DFT results

C₈H₆N₂O₂Te₄ [P-1] (-1% biaxial strain in the (010) plane) was studied in rVV10, where its volume equals 14.4 A^3/atom.
In experiments on CO2 (Pa-3), the volume is 14.82 Å³/atom (150 K, diffraction). CO₂-III [Cmce] was studied in HSE06+D3 (remark: doubtful: two programs disagree under rVV10), where its volume equals 15.2 A^3/atom.
In the lab, C5H4N2O2 (P21/m) at ambient pressure shows a volume of 10.17 Å³/atom (293 K, diffraction). Within HSE06+D3(BJ), C₅H₄N₂O₂ [P2₁/m] (at 2 GPa) is found to have a volume of 8.8 A^3/atom.
Fr₂AsOF₅ [I4mm] (at 1.5 GPa) was studied in PET-MAD-S 1.6 (machine-learned potential), where its volume equals 20.0 A^3/atom.
Hf₂PtNi₃Al₂ [P3m1] was studied in r2SCAN, where its volume equals 14.9 A^3/atom.
InPd₆Te [P4/mmm] (+1% uniaxial strain along [110]) was studied in optB88-vdW, where its volume equals 17.2 A^3/atom.
HfSn₄Se₁₀ [P-3m1] (-4.5% uniaxial strain along [1-100]) was studied in HSE06+D3, where its volume equals 25.8 A^3/atom.
ScCr₂Ge₂ [I4/mmm] (-1.5% biaxial strain in the (001) plane) was studied in PBEsol, where its volume equals 15.3 A^3/atom.
BaSrScHfO₆ [F-43m] was studied in r²SCAN+rVV10, where its volume equals 14.1 A^3/atom.
Within PET-OMat-S (machine-learned potential), MgLa₂FeO₆ [C2/m] (at 4 GPa) is found to have a volume of 11.6 A^3/atom.
Within PET-OMat-S (machine-learned potential), ZrCuGe₂ [P4/nmm] is found to have a volume of 16.7 A^3/atom.
SrAu₅Zn [I-4m2] (at 2.5 GPa) was studied in PBEsol, where its volume equals 18.7 A^3/atom.
Within SevenNet-l3i5 (machine-learned potential), Mg₂WN₃ [C2/c] is found to have a volume of 12.0 A^3/atom.
Ti₇C₂N₅ [C2/m] (at 8 GPa) was studied in MACE-MPA-0 (machine-learned potential), where its volume equals 9.5 A^3/atom.
ZrP₁₂ [Fm-3m] was studied in SevenNet-0 (machine-learned potential), where its volume equals 20.6 A^3/atom.
Within HSE06, SrTiH₄ [R-3m] (at 6 GPa) is found to have a volume of 9.8 A^3/atom.
Within PBEsol+D3(BJ), zinc-blende BeS [F-43m] is found to have a volume of 13.9 A^3/atom.
Within vdW-DF3-opt1, wurtsalt ZnZrN₂ [P3m1] is found to have a volume of 12.2 A^3/atom.
Within PET-OMat-S (machine-learned potential), Y2ScInN4 [C2] is found to have a volume of 13.6 A^3/atom.
In the lab, unstrained TiCo2Sn (Fm-3m) shows a volume of 13.96 Å³/atom (diffraction). Within MACE-MPA-0 (machine-learned potential), L21 TiCo₂Sn (-1.5% biaxial strain in the (110) plane) is found to have a volume of 13.6 A^3/atom.
Within HSE06, Al7PSb6 [I-4m2] is found to have a volume of 27.9 A^3/atom.
Experimentally, unstrained NaNiO2 (C2/m) has a volume of 9.98 Å³/atom (diffraction). O'3-NaNiO₂ [C2/m] (+1.5% biaxial strain in the (001) plane) was studied in LDA, where its volume equals 9.4 A^3/atom.
RaCrS2 [P4/nmm] (spins ferromagnetic) was studied in r2SCAN, where its volume equals 25.5 A^3/atom.
PbSbSe₂I [C2/m] was studied in r2SCAN, where its volume equals 33.3 A^3/atom.